Simulation summary

formula & symmetry & case & measured & theory & remark & result \\
\hline
LiBiSe2 & Fd-3m & (100) surface & - & r2SCAN & - & valence band maximum below the vacuum level 5.05 eV \\
BeSiP2 & Pmc21 & temperature: 300 & - & Boltzmann equation in r2SCAN & - & orientationally averaged κ_lat at 300 K from r2SCAN 111.0 W/mK; r2SCAN BTE phonon thermal conductivity κph in the direction of poorest heat conduction at 300 K 97.81 W/mK; anisotropy factor κ_lat(max)/κ_lat(min) at T = 300 K from the BTE with the r2SCAN meta-GGA 1.39; ⟨Γ/ω⟩ (phonon BTE, r2SCAN, 300 K) 0.25 %; Wigner coherence term as a fraction of the total lattice thermal conductivity at 300 K (r2SCAN, Boltzmann transport) 0.04 % \\
Zn3Sb2Se6 & I-43m & temperature: 900, bands: hse06, carriers: electrons, doping: 19 & - & strained cells' stresses (r2SCAN) & - & longitudinal (P-wave) modulus fed into AMSET 44 GPa \\
(001) ReTcB4 surface & Pmmn & - & - & r2SCAN & - & γ_surf 3.24 J/m^2 \\
Y2MgAg6 & I4/mmm & - & - & r2SCAN & - & ρ 7.77 g/cm^3; E_compound − E_competing phases 50 meV/atom; cohesive energy 3.24 eV/atom; D(EF) 0.37 per eV per atom \\
Ti5V2O13 & P-1 & temperature: 300 & - & r2SCAN+U & without scattering by spins & r2SCAN+U Boltzmann-transport lattice thermal conductivity κl along the highest-κ direction at 300 K 4.41 W/mK; r2SCAN+U BTE mean phonon thermal conductivity at 300 K neglecting phonon-isotope scattering 3.82 W/mK; BTE-calculated LTC along the a axis at 300 K using r2SCAN+U 3.93 W/mK; r2SCAN+U phonon thermal conductivity in the b direction at 300 K from the Boltzmann transport equation 3.71 W/mK; c-axis lattice thermal conductivity at 300 K from the Boltzmann transport equation with r2SCAN+U 3.64 W/mK \\
LiMg4MnTi18N24 & Immm & - & - & r2SCAN & - & maximum local magnetic moment 3.81 μ_B; net magnetization 0.00 T; Fermi-level spin polarization magnitude 0.00 %; lowest energy among non-FM spin configurations, referenced to FM -27 meV per magnetic atom \\
MgMnF6 & R-3 & temperature: 300 & - & r2SCAN+U & - & relative weight of four-phonon processes in the scattering of heat-conducting phonons at 300 K (r2SCAN+U Boltzmann transport) 14.1 %; thermal-conductivity-weighted median phonon mean free path Λ50 at 300 K (Boltzmann transport, r2SCAN with Hubbard U) 29.8 nm \\
GeRe2O6 & Pbcn & - & - & r2SCAN & - & maximum local magnetic moment 0.46 μ_B; net magnetization 0.00 T; lowest energy among non-FM spin configurations, referenced to FM -67 meV per magnetic atom \\
Sc2Pt2BiSb & P-4m2 & temperature: 300, grain: 50 & - & Boltzmann equation in PET-MAD, on a structure that the potential relaxed and DFT didn't & - & mean LTC in 50 nm grains at 300 K from Boltzmann transport calculations using a machine-learned force field 3.54 W/mK \\
Y2AgInTe4 & R3m & - & - & HSE06 & - & theoretical band gap 0.78 eV \\
Sn2Sb & R-3m & - & - & r2SCAN & - & ρ 5.77 g/cm^3; E_compound − E_competing phases 31 meV/atom; cohesive energy 3.00 eV/atom; D(EF) 0.09 per eV per atom \\
GaAsSe & P-3m1 & - & - & r2SCAN+rVV10 & - & ΔHf -0.44 eV/atom \\
SrMg30NiO32 & P4/mmm & - & - & r2SCAN+U & - & theoretical band gap including spin-orbit coupling 4.26 eV \\
Ta2V4O9 & P-1 & - & - & r2SCAN+U with independent particles and r2SCAN+U's gap, where absorption reaches 1 per μm & - & optical absorption edge taken at α = 1 μm⁻¹ 1.18 eV \\
YPd2Au & P4/mmm & spin-orbit: if heavy & - & Ziman's formula (on r2SCAN's electron-phonon coupling, with PBEsol's spin-orbit correction) & - & phonon-limited TCR at 300 K (r2SCAN, including any SOC correction) 0.349 % per K \\
Cu2In6O5Br5 & Pmmn & - & - & r2SCAN & - & difference in reflectivity between polarization directions at a wavelength of 555 nm 27 points \\
Ta2Os4ZnSn & P4/mmm & - & - & HSE06 & - & ΔHf -0.32 eV/atom \\
cubic hafnium(IV) nitride & I-43d & - & - & full matrix elements in PBEsol, on HSE06's bands & - & mobility of electrons from a full-matrix-element calculation 400 cm2/V·s \\
LaMoBO6 & P21 & - & volume = 12.79 Å³/atom (293 K, diffraction) & r2SCAN & - & atomic volume 12.9 Å^3/atom \\
Ca2Sc6S9 & P-31m & - & - & r2SCAN+rVV10 & - & ΔHf -2.27 eV/atom \\
Co7ZnB4 & Amm2 & - & - & r2SCAN & the magnetic order is undecided & magnetization M 0.00 μB per atom \\
Ti3Bi & R-3c & - & - & PBEsol & - & K0 114 GPa \\
GaSiAsSe & R3m & - & - & vdW-DF3-opt2 & - & theoretical minimum vertical gap of the isolated monolayer minus its band gap 0.41 eV; depth of the highest occupied state below the vacuum level in an isolated layer 5.94 eV; vacuum level difference across the freestanding monolayer 0.13 eV; theoretical band gap shift of the free-standing single layer relative to the bulk 1.37 eV; areal magnetization of an isolated monolayer 0 μB per nm² \\
Ho3MgBi5 & P63/mcm & - & - & r2SCAN & - & width of the hyperbolic energy window 0.00 eV; CIELAB chroma 2; CIE 1976 lightness (L*) 78; colour coordinate a* 2; b* component in CIE L*a*b* color space 2; smallest principal plasma frequency ħω_p 2.45 eV \\
ZnTeO4 & P2/c & - & - & HSE06 & - & lattice thermal conductivity along the most conductive direction at 300 K from the Boltzmann transport equation with HSE06 5.98 W/mK \\
LiHgAsS4 & I-4 & - & - & DD-r2SCANH with spin-orbit coupling & - & theoretical band gap 3.15 eV \\
(0001) MnV5Cl12 surface & P-3m1 & - & - & r2SCAN+U+rVV10 & - & γ_surf 0.12 J/m^2 \\
Cs3RbPb2Si2 & P-42c & - & - & HSE06 & - & theoretical minimum direct band gap 1.18 eV; theoretical band gap including spin-orbit coupling 1.04 eV; ρ 4.39 g/cm^3; E_compound − E_competing phases 21 meV/atom \\
Pt4Te3Se & R3m & spin-orbit: if heavy & - & the Boltzmann equation for a metal (on r2SCAN's electron-phonon coupling, with PBEsol's spin-orbit correction) & - & intrinsic (phonon-limited) resistivity ρe-ph at T = 300 K (r²SCAN plus SOC correction, if any) 19.24 uOhm cm; phonon-limited electrical resistivity at 300 K in the lowest-resistivity direction 14.95 uOhm cm; resistivity anisotropy ρ_max/ρ_min 3.01; conduction-electron mean free path at 300 K calculated with r2SCAN plus any correction for spin-orbit interaction 7.3 nm; τ_Drude (300 K, r2SCAN, SOC-corrected where applicable) 10.1 fs; 300 K resistivity of 8-nm-wide square nanowires from r2SCAN, corrected for spin-orbit interaction where applicable 26.8 uOhm cm \\
LiAlSi3C4 & Pmn21 & - & - & r2SCAN & - & atomic volume 10.1 Å^3/atom \\
Rb3Zn4As4Br & P4/mmm & - & - & PBEsol & - & ρ 4.96 g/cm^3; E_compound − E_competing phases 16 meV/atom; D(EF) 0.20 per eV per atom \\